Crystal  Symmetry  System  Theory  Remark  Result  experimental value
tetragonal LaTiAl₂O₆  I4̄2m  -  MACE-MPA-0+D3(BJ) (machine-learned potential)  -  heat of formation -3.19 eV per atom  -
tetragonal Cs₂Sn₂Cl₃Br₃  P4̄m2  +3.6% uniaxial deformation along [100], cell otherwise fixed  DFT-LDA  -  strain energy E_s 6.235 meV atom⁻¹; σ (uniaxial, tension positive) 1.659 GPa  -
W₂Se₃Te  -  freestanding sheet, both in-plane lattice constants changed by +1.6%  WC  -  CBM effective mass 0.33 m₀  -
Pt4GeSi  P-6m2  -  r²SCAN  -  unit cell dimension a 4.113 Å; unit-cell edge length c 6.275 Å; crystallographic density D_x 15.91 g/cm³; average nearest-neighbor distance ⟨d_NN⟩ 2.525 Å  -
orthorhombic HfTi₃C₂N₂  Pmm2  +3% uniaxial deformation along [010]  RPBE  -  DOS near E_F (about ±0.2 eV) 0.291 states/eV per atom  -
BiVN2F2  Cmmm  -  GGA-PBEsol  -  net magnetization 0.18 μB per atom  -
Sc2Ge2Te5  P-3m1  +1% uniaxial strain along [1-100]  PBEsol0  doubtful: it includes the strain energy of another functional's geometry  strain energy E_s 1.744 meV atom⁻¹  -
orthorhombic Ge₃SiO₈  Immm  -3.6% uniaxial deformation along [100]  GW (G0W0 from PBE)  -  theoretical E_g (direct) 4.565 eV  -
cubic Ga₄AsSb₃  P4̄3m  -  revPBE+D3(BJ)  -  theoretical bandgap 0.00 eV  GaAs0.25Sb0.75 (alloy, F-43m): band gap 0.68 eV (polycrystal, 300 K, optical)
wurtzite BeTe  P63mc  -  GGA-PBEsol  -  theoretical E_g (direct) 2.685 eV  BeTe (F-43m): smallest direct gap 4.2 eV
orthorhombic HfTi₂SiO₈  Pmmm  P = 5 GPa  r²SCAN  -  theoretical bandgap 1.75 eV  -
TaW3GeSi7  Cm  +4.5% uniaxial strain along [010]  r²SCAN  -  unit cell dimension a 8.509 Å; b 3.379 Å; unit-cell edge length c 12.42 Å; crystallographic density D_x 9.764 g/cm³; average nearest-neighbor distance ⟨d_NN⟩ 2.610 Å; shortest Si nearest-neighbour distance 2.581 Å  -
Sb  Pm-3m  at 6 GPa  rSCAN  -  DOS near E_F (about ±0.2 eV) 0.431 states/eV per atom; average v_F 16.61 10⁵ m/s  -
cubic Mn₄Te₃Se  Pm3̄m  -  DFT-LDA  not the ground state  heat of formation 0.32 eV per atom  -
arsenic(III) sulfide  -  freestanding sheet, in-plane uniaxial ε = +2%, ⊥ shortest lattice translation, other dimensions kept constant  PBE+D4  -  E_vac − E_CBM 3.81 eV  -
trigonal Al₄As₃P  P3m1  -  GGA-PBEsol  -  stiffness matrix element C13 38.55 GPa; stiffness matrix element C33 152.6 GPa; stiffness matrix element C44 31.97 GPa; Poisson's ratio ν_H in the Hill approximation 0.278; empirically predicted hardness H_V 5.949 GPa; polycrystalline P-wave velocity 6.151 km/s  -
cubic NiV₂  Fm3̄m  -  SevenNet-0 (machine-learned potential)  -  heat of formation 0.30 eV per atom  -
orthorhombic HfP₂S₆  Fdd2  ε_biax = -1% in the (001) plane  GGA-PBEsol  -  harmonic average of the effective mass of holes over crystal directions 1.455 m₀; strain energy E_s 0.410 meV atom⁻¹; mean in-plane stress σ_∥ (positive = tensile) -0.170 GPa  -
tetragonal Ti₂HfCN₂  I4/mmm  -  PET-MAD-S 1.6 (machine-learned potential)  -  bulk modulus B 258 GPa  -
CoPd  P4/mmm  spins alternating (110) planes  GGA-PBEsol  -  net magnetization 0.00 μB per atom  CoPd (phase not stated): saturation moment per atom 1.16 μB
cubic PZO  -  -  GGA-PBEsol  -  atomic volume 14.2 Å^3/atom  PbZrO3 (Pbam): volume 14.27 Å³/atom (100 K, diffraction)
MnFePtNi  P3m1  -  revPBE  doubtful  theoretical bandgap 0.00 eV  -
rhombohedral Pb₂BiTaO₆  R3̄  -  MACE-MPA-0 (machine-learned potential)  without LO-TO splitting  ω_max(Γ) 695 cm^-1  -
tetragonal magnesium orthotitanate  P4₁22  (001)-plane biaxial strain: -4.5%, cell clamped out of plane  GGA-PBE  -  harmonic average of the effective mass of holes over crystal directions 1.764 m₀  -
monoclinic WMo₂S₄Se₂  Cm  -1.5% uniaxial deformation along [010]  PBE+D3(BJ)  -  maximum distance from Mo to its first-shell neighbors 2.541 Å; mean transverse strain ε_trans 0.320 %  -
monoclinic AgGaSSe  Pm  (010)-plane biaxial strain: -2.25%, cell clamped out of plane  PBE+D3(BJ)  doubtful  average nearest-neighbor distance ⟨d_NN⟩ 2.500 Å; maximum distance from Ag to its first-shell neighbors 2.683 Å  -
monoclinic RuCo₂NiSi₈  Cm  shear strain of +6.75% between the [001] and [010] directions  GGA-PBEsol  -  DOS near E_F (about ±0.4 eV) 0.352 states/eV per atom; shearing stress 4.387 GPa  -
Ge3As4  P63  -  GGA-PBEsol  -  DOS near E_F (about ±0.4 eV) 0.153 states/eV per atom; energy difference ΔE with respect to the P63/m phase -27.93 meV atom⁻¹  -
V2RuFe  P4/mmm  +0.8% biaxial strain in the (100) plane  GGA-PBEsol  -  unit-cell edge length c 5.822 Å; crystallographic density D_x 8.644 g/cm³; average nearest-neighbor distance ⟨d_NN⟩ 2.504 Å; shortest Fe nearest-neighbour distance 2.480 Å; maximum distance from Fe to its first-shell neighbors 2.480 Å; out-of-plane strain ε_⊥ for the (100) orientation -0.848 %  -
hexagonal MoVSe₄  P6̄m2  ε_biax = -1.5% in the (0001) plane  rev-vdW-DF2  -  atomic volume 19.8 Å^3/atom  -
Ba2MnVO6  Pmm2  -1.5% biaxial strain in the (001) plane  GGA-PBEsol  -  DOS near E_F (about ±0.2 eV) 0.228 states/eV per atom; spin polarisation in the vicinity of the Fermi level -11.19 %; maximum local spin moment 2.696 Bohr magnetons; mean in-plane stress σ_∥ (positive = tensile) -4.374 GPa  -
tetragonal LaB₂  I4/mmm  -  r²SCAN  -  lowest zone-centre optic mode frequency (negative when imaginary) 118.0 cm^-1  -